First-principles data

Q: What does PBEsol give for GeBiSbSe4 (space group I-4m2)?
A: The lattice constant a is 5.711 angstrom, the c-axis length is 11.29 angstrom, the density is 6.486 g/cc and the mean nearest-neighbour distance is 2.803 angstrom.

Task: estimate the PBE result for Cr2PAs (space group P-6m2) (at 6 GPa).
Answer: lattice constant a 3.445 angstrom, c-axis length 5.501 angstrom, density 6.164 g/cc, mean nearest-neighbour distance 2.399 angstrom, shortest As–X distance (X in the first shell) 2.458 angstrom and longest As–X distance (X = first-shell neighbor) 2.458 angstrom

Task: estimate the PBE result for a free-standing 2D crystal of Bi2Te2Se.
Answer: lattice constant a 4.349 angstrom, mean nearest-neighbour distance 3.045 angstrom, thickness d from the bottommost to the topmost atom 7.439 angstrom, shortest Bi–X distance (X in the first shell) 2.906 angstrom and longest Bi–X distance (X = first-shell neighbor) 3.278 angstrom

Task: estimate the PBE result for V4Ir7Ge6 (space group Im-3m).
Answer: lattice constant a 8.047 angstrom

Q: What does PBEsol give for ordered Co3As0.5P0.5 (space group C2, #5) ((010) in-plane biaxial strain of -0.5%)?
A: The lattice constant a is 12.38 angstrom, the length of lattice vector b is 4.405 angstrom, the c-axis length is 8.730 angstrom, the density is 8.816 g/cc, the mean nearest-neighbour distance is 2.228 angstrom and the shortest As–X distance (X in the first shell) is 2.258 angstrom.

Q: What does PBE give for SnHf5N8 (space group R-3m, #166) ((0001) in-plane biaxial strain of -2%)?
A: The lattice constant a is 6.326 angstrom, the c-axis length is 15.85 angstrom, the density is 10.19 g/cc, the mean nearest-neighbour distance is 2.100 angstrom, the shortest Hf–X distance (X in the first shell) is 2.063 angstrom and the longest Hf–X distance (X = first-shell neighbor) is 2.186 angstrom.

Q: What does PBEsol give for TiO2 (space group Pnma)?
A: The lattice constant a is 5.914 angstrom, the length of lattice vector b is 3.720 angstrom, the c-axis length is 9.028 angstrom, the density is 2.671 g/cc, the mean nearest-neighbour distance is 1.825 angstrom and the shortest interatomic distance involving Ti is 1.771 angstrom.
In experiments on TiO2 (rutile, P42/mnm), the density is 4.25 g/cm³.

Q: What does PBEsol give for Cs3TaO8 (space group I-42m, #121)?
A: The lattice constant a is 7.378 angstrom, the c-axis length is 8.199 angstrom, the density is 5.266 g/cc and the mean nearest-neighbour distance is 1.902 angstrom.
Experimentally, Cs3TaO8 (I-42m) has a = 7.394 Å (powder X-ray diffraction).